First-principles data

| Crystal | Symmetry | measured | Functional | Strongest Raman line [cm-1] | Strongest Raman line percent of area | Strongest Raman line efficiency [×10⁻⁹ per cm per sr] | Total Raman efficiency [×10⁻⁹ per cm per sr] | Mean electronic permittivity |
|---|---|---|---|---|---|---|---|---|
| Mo1 S1 Se3 W1 | P-6m2 | - | r2SCAN+rVV10 and r2SCAN | 246 | 29 | 1500 | 5000 | 12.07 |
| zinc sulphide (ZnS) | P63mc | ZnS (phase not stated): electronic permittivity 5.2 (optical dielectric constant) | DFT (r2SCAN) | 274 | 40 | 15 | 36 | 5.43 |
| calcium azide (Ca(N3)2) | Fddd | - | DFT (r2SCAN) | 166 | 42 | 500 | 1200 | 3.01 |
| Al3 Cu1 Se5 | P1 | - | DFT (r2SCAN) | 176 | 25 | 760 | 3100 | 6.11 |
| inverse spinel zinc orthostannate | Imma | Zn2SnO4 (Fd-3m): electronic permittivity 4.06 (film, optical reflectance) | DFT (r2SCAN) | 648 | 58 | 160 | 270 | 4.08 |
| silver tetrathiophosphate (Ag3PS4) | Pmn21 | - | DFT (r2SCAN) | 402 | 42 | 3100 | 7400 | 6.43 |
| dicalcium magnesium disilicate (Ca2MgSi2O7) | P-421m | - | DFT (r2SCAN) | 912 | 31 | 27 | 89 | 2.75 |
| Ag3 F6 Sc1 | P6322 | - | DFT (r2SCAN) | 248 | 30 | 24 | 81 | 2.79 |